Computed values

wurtzite GeSi (space group P63mc) / r2SCAN / total magnetic moment per atom 0.00 Bohr magnetons per atom
La3Mg3Ni2Au (space group P-62m), compare: mixture / RPBE against the same mixture / E_RPBE(compound) − E_RPBE(competing-phase mixture) 7 meV atom⁻¹
La2NiGa (space group Amm2) / r2SCAN / atomic volume 25.9 Å^3/atom
Te in 2 µm thick Si doped to 8 × 10¹⁵ cm⁻³ / drift-diffusion with capture rates from HSE06-corrected PBE levels and PBE couplings / log10 of the dark current density -19.2 A/cm²
LuYIr2 (space group Fm-3m), (111) surface / r2SCAN / surface energy σ 1.85 J/m2
CaNiSi2 (space group Cmcm) / r2SCAN / formation energy per atom -0.61 eV atom⁻¹
Cs3TlV2O6F2 (space group P-3m1) / r2SCAN / self-trapped hole (STH) binding energy 1.21 eV / single-particle level of the hole polaron measured from the VBM 2.51 eV
Hf3GeN(130) surface (space group Cmcm) / r2SCAN / ΔE_ads of undissociated H2 at the r²SCAN level -0.35 eV
CsSc5AlTe2 (space group P4/mmm) / PBE / calculated bandgap 0.00 eV
CdTe with As impurities at 10^17.3 cm⁻³, grown at 420 °C under conditions corresponding to 0.2 on a scale from anion-poor (0) to anion-rich (1) / VASP (PBEsol) (remark: in holes, at the solubility limit) / log₁₀ of the upper limit on doping in cm⁻³ 18.46
400 °C-annealed ZnTe with a CdTe content of 10% and phosphorus doping of 10^19 cm⁻³ (growth conditions: 950 °C, anion share 0.15, 10^0 bar hydrogen) / HSE (33% exact exchange) defect energies in mass action / decimal logarithm of the hole number density per cubic centimetre 18.99 / common logarithm of the compensating charge per cubic centimetre 17.43 / supersaturation expressed as a chemical potential difference -0.268 eV
KNi4H2Se2 (space group Cmmm) / PBE / formation energy per atom -0.31 eV atom⁻¹
LuBi2O4I (space group P4/mmm) / r2SCAN / atomic volume 18.3 Å^3/atom [experiment: volume 17.89 Å³/atom (diffraction)]
C16 Zr2Ni (space group I4/mcm) / r2SCAN / total magnetic moment per atom 0.00 Bohr magnetons per atom
NiTaNbSe6 (space group R3m) / r2SCAN+rVV10 (remark: the magnetic order is undecided) / max. atomic moment 0.32 μB / J_s 0.04 T / absolute spin polarisation at the Fermi level 27 % / energy change from FM to the most stable non-FM ordering 0.0 meV per magnetic atom
RhPtGa3 (space group P3m1) / r2SCAN / atomic volume 15.8 Å^3/atom